Calculated properties

trigonal CoZnO2 (space group P3m1, No. 156) by r²SCAN (remark: not the ground state; doubtful: so small a gap may close between the k-points) => computed band-gap energy 0.0 eV
CuPt-ordered In0.5Ga0.5Sb, 2 GPa by PET-OMAD-S+D3(BJ) (machine-learned potential) (remark: without LO-TO splitting) => highest optical phonon frequency at Γ 223 1/cm
LiMnIrO4 (space group Imma) by r²SCAN => magnetization M 0.4 μ_B/atom
monoclinic TaNbCN (space group C2, No. 5) by GGA-PBE => calculated density 11.07 g/cc, mean nearest-neighbor separation 2.242 Å, cell length a 6.012 Å, unit cell dimension b 10.41 Å, lattice parameter c 6.486 Å, cell angle beta (conventional cell) 117.6 °
fcc iridium (space group Fm-3m, No. 225), 1.5 GPa by GGA-PBEsol => DOS within ~0.2 eV of EF 0.956 states/eV per atom, mean Fermi velocity ⟨vF⟩ 7.614 10⁵ m/s, orientationally averaged unscreened plasma frequency 10.44 eV, ρ × λ (directional average) 3.741 10⁻¹⁶ Ω m² [experimental value: Ir (Fm-3m): product of resistivity and mean free path 3.8 10⁻¹⁶ Ω m² (film, 295 K, by Fuchs' model, Fuchs-Sondheimer fit of resistivity against thickness)]
trigonal ordered In0.5Al0.5P (space group P3m1, No. 156), in the GaAlP2 lattice by GW (G0W0 from PBE) => computed minimum direct band gap 2.776 eV [experimental value: In0.5Al0.5P (alloy, F-43m): smallest direct gap 2.61 eV (film, 6e+17 carriers per cm³, p-type cladding layer in laser structure, photoreflectance)]
tetragonal HfZrGeSiO8 (space group I-4, No. 82), ε_[001] = -2.4%, uniaxial by r²SCAN => computed band-gap energy 5.0 eV
rhombohedral MnCoO3 (space group R-3, No. 148) by GGA-PBE => calculated density 5.619 g/cc, mean nearest-neighbor separation 1.898 Å, cell length a 4.892 Å, lattice parameter c 13.85 Å, average distance from the Co site to its 6 nearest neighbors 2.064 Å [experimental value: a = 4.933, c = 13.71 Å (ilmenite, 298 K)]
ScBN2 (space group P-6m2) by vdW-DF2 => DOS within ~0.2 eV of EF 0.318 states/eV per atom, mean Fermi velocity ⟨vF⟩ 1.886 10⁵ m/s
1T-hafnium diselenide (space group P-3m1, No. 164) by r2SCAN+rVV10 => harmonic average of the effective mass of holes over crystal directions 0.324 m_0
rhombohedral Au2In3Sb (space group R3m, No. 160), +1% (0001) biaxial strain by GGA-PBE (remark: doubtful) => E_strain 1.388 meV per atom
LiPd2FeO4 (space group C2/m), +1% biaxial strain in the (010) plane by GGA-PBEsol => magnetization M 0.3 μ_B/atom
InAl3AsSb3 (space group Cm) by SCAN (remark: doubtful: it includes the strain energy of another functional's geometry) => formation enthalpy -0.3 eV atom⁻¹
TiNb5N6 (space group Cmmm) by LDA (VWN) => DOS within ~0.4 eV of EF 0.475 states/eV per atom
NaCl-type cesium fluoride, 3 GPa by GGA-PBEsol => harmonic average of the effective mass of holes over crystal directions 1.544 m_0
Ge2SSe (space group Amm2) by HSE06@PBE => computed band-gap energy 1.2 eV [experimental value: Ge2SSe (alloy, Pnma): band gap 1.28 eV (optical absorption)]